InGa4AlSb6 in P3m1 by SOGGA (remark: without LO-TO splitting) → highest phonon wavenumber at q = 0 (without LO–TO splitting) 322 cm^-1
monoclinic CuNbO₃ in C2/m, (001) in-plane biaxial strain of +1% by MACE-MPA-0+D3(BJ) (machine-learned potential) (remark: without LO-TO splitting) → highest phonon wavenumber at q = 0 (without LO–TO splitting) 855 cm^-1
Lu2AsBi in R-3m, -1.2% biaxial strain in the (0001) plane by DFT-r2SCAN (remark: without LO-TO splitting) → highest phonon wavenumber at q = 0 (without LO–TO splitting) 173 cm^-1
monoclinic GePbS₆Se₂Zr₂ in Cm by rVV10 (remark: without LO-TO splitting) → highest phonon wavenumber at q = 0 (without LO–TO splitting) 493 cm^-1
orthorhombic MoPt₂ in Immm, -1.5% [100] uniaxial strain by DFT-r2SCAN (remark: without LO-TO splitting) → highest phonon wavenumber at q = 0 (without LO–TO splitting) 181 cm^-1
monoclinic K₂Li₂O₄Th in C2/m by DFT-r2SCAN (remark: without LO-TO splitting) → highest phonon wavenumber at q = 0 (without LO–TO splitting) 570 cm^-1
trigonal AsGa₃PSb in P3m1 by DFT-r2SCAN (remark: without LO-TO splitting) → highest phonon wavenumber at q = 0 (without LO–TO splitting) 358 cm^-1
Rb2AgInF6 in Fm-3m by WC (remark: without LO-TO splitting) → highest phonon wavenumber at q = 0 (without LO–TO splitting) 499 cm^-1
cubic AgTi in Pm3̄m by DFT-PBEsol (remark: without LO-TO splitting) → highest phonon wavenumber at q = 0 (without LO–TO splitting) 176 cm^-1
trigonal Hf₂Se₃Te₃Ti in P3m1 by r²SCAN+D3(BJ) (remark: without LO-TO splitting) → highest phonon wavenumber at q = 0 (without LO–TO splitting) 271 cm^-1
A-type Gd₂O₃ by HISS (remark: without LO-TO splitting) → highest phonon wavenumber at q = 0 (without LO–TO splitting) 494 cm^-1; vs lab value: Gd2O3 (Ia-3): highest zone-centre phonon = 569 cm⁻¹ (powder, Raman)
Zn2SnGeN4 in I-4, -1% uniaxial strain along [001] by DFT-PBEsol (remark: without LO-TO splitting) → highest phonon wavenumber at q = 0 (without LO–TO splitting) 699 cm^-1
monoclinic C₂HgN₂S₂ in P2₁/c by MACE-MPA-0+D3(BJ) (machine-learned potential) (remark: without LO-TO splitting) → highest phonon wavenumber at q = 0 (without LO–TO splitting) 2167 cm^-1; vs lab value: C2HgN2S2 (C2/m): highest zone-centre phonon = 2112 cm⁻¹ (Raman spectroscopy)
orthorhombic Ba₂S₄Si in Ama2, at the lattice parameters of Sr₂SiS₄ by DFT-HSE06 (remark: without LO-TO splitting) → highest phonon wavenumber at q = 0 (without LO–TO splitting) 552 cm^-1
AgIn2AsS2 in I-4m2 by SOGGA11 (remark: without LO-TO splitting) → highest phonon wavenumber at q = 0 (without LO–TO splitting) 271 cm^-1
SrSbAsO6 in P312 by DFT-PBEsol (remark: without LO-TO splitting) → highest phonon wavenumber at q = 0 (without LO–TO splitting) 680 cm^-1
orthorhombic Mo₂Si₈VW in Pmmm by DFT-PBEsol (remark: without LO-TO splitting) → highest phonon wavenumber at q = 0 (without LO–TO splitting) 454 cm^-1
211 MAX phase AlCTa₂, (112̄0) plane strained biaxially by -3%, remaining dimensions unchanged by DFT-r2SCAN (remark: without LO-TO splitting) → highest phonon wavenumber at q = 0 (without LO–TO splitting) 724 cm^-1
hexagonal Be₃P₂ in P6₃/mmc by DFT-PBEsol (remark: without LO-TO splitting) → highest phonon wavenumber at q = 0 (without LO–TO splitting) 728 cm^-1
cubic BiIrTi in F4̄3m, external pressure of 2 GPa by DFT-r2SCAN (remark: without LO-TO splitting) → highest phonon wavenumber at q = 0 (without LO–TO splitting) 209 cm^-1
CoPdP in P4/nmm by DFT-r2SCAN (remark: without LO-TO splitting) → highest phonon wavenumber at q = 0 (without LO–TO splitting) 450 cm^-1
In4AlSb5 in I-4m2, +1.5% shear strain between [110] and [001] by DFT-r2SCAN (remark: without LO-TO splitting) → highest phonon wavenumber at q = 0 (without LO–TO splitting) 305 cm^-1
monoclinic AlB₂GaN₄ in Pm by SevenNet-0 (machine-learned potential) (remark: without LO-TO splitting) → highest phonon wavenumber at q = 0 (without LO–TO splitting) 949 cm^-1
trigonal AsGa₃InN₃ in P3m1 by PET-OMat-S (machine-learned potential) (remark: without LO-TO splitting) → highest phonon wavenumber at q = 0 (without LO–TO splitting) 584 cm^-1